DFT results

r2SCAN gives ordered TaGe₀.₅Si₁.₅ in No. 99 a phonon-limited basal-plane resistivity at 300 K of 9.677 μΩ-cm, a c-axis resistivity due to electron-phonon scattering at 300 K of 13.53 μΩ-cm, an electron-phonon interaction constant lambda of 0.296 and an electronic mean free path at T = 300 K of 12.95 nm. When TaGe0.5Si1.5 (alloy, P6222) is measured, the resistivity is 73 μΩ cm (298 K).
PBEsol gives T2-MgAl₂C₂ in No. 164 (under 8 GPa) (remark: without LO-TO splitting) a highest-frequency Γ mode without LO–TO splitting of 689 cm-1.
PET-MAD-S 1.6 (machine-learned potential) gives TiWMoC₂ in No. 160 a Voigt–Reuss–Hill shear modulus of 104.8 GPa, an aggregate Young's modulus Y (VRH) of 274.9 GPa, a single-crystal elastic constant C11 of 389.6 GPa, a single-crystal elastic constant C12 of 128.3 GPa, a single-crystal elastic constant C13 of 189.1 GPa and a single-crystal elastic constant C33 of 405.4 GPa.
PET-OMAD-S (machine-learned potential) predicts that L12 ZrIr₃ in No. 221 (biaxially strained by -1.5% in the (001) plane) has an atomic volume of 15.0 A^3/atom. Experiment gives unstrained ZrIr3 (Pm-3m) a volume of 15.33 Å³/atom (diffraction).
PET-OMAD-S (machine-learned potential) gives half-Heusler MgAuSn in No. 216 a bulk modulus K of 72 GPa.
vdW-DF-cx gives LiTlGe in No. 216 (remark: without LO-TO splitting) a highest-frequency Γ mode without LO–TO splitting of 239 cm-1.
r2SCAN predicts that hexagonal WC in P-6m2 (+2.4% uniaxial strain along [0001], other dimensions held) has an intrinsic resistivity at 300 K of 13.9 μΩ-cm. Experimentally, unstrained WC (P-6m2) has a resistivity of 19 μΩ cm.
PBEsol predicts that BAlNP in No. 25 has an atomic volume of 11.1 A^3/atom.
PBE gives NiAs-type PtSb in No. 194 an atomic volume of 21.4 A^3/atom. Experimentally, it has a volume of 20.10 Å³/atom (diffraction).
PBEsol predicts that perovskite potassium magnesium trifluoride in No. 221 has a unit-cell edge length a of 3.992 angstrom, a theoretical density of 3.144 g/cm^3, a mean nearest-neighbor separation of 2.161 angstrom, a shortest Mg–neighbor distance in the first coordination shell of 1.996 angstrom and a first-shell Mg bond distance (max.) of 1.996 angstrom. Experimentally, KMgF3 (Pm-3m) has a = 4.01 Å (perovskite, cubic perovskite cell) and a density of 3.2 g/cm³.
r2SCAN gives Hf₂Pd in No. 139 (biaxially strained by +1% in the (001) plane) a softest optical mode frequency at q = 0 (negative if unstable) of 110.6 cm-1.
PBEsol gives SrMg₃O₄ in No. 221 a bulk modulus K of 128 GPa.